First-principles data

crystal; symmetry; expt.; method; volume [Å³/atom]
Ba5Hg3O; I4/mcm; -; r2SCAN+rVV10; 37.0
Tb2MgNi9Cu3B3; R-3m; -; r2SCAN; 12.1
sodium antimony disulfide (NaSbS2); P1; NaSbS2 (P-1): volume 23.95 Å³/atom (diffraction); HSE06; 25.2
PbBiSc5Ti11O32; Cm; -; r2SCAN; 12.6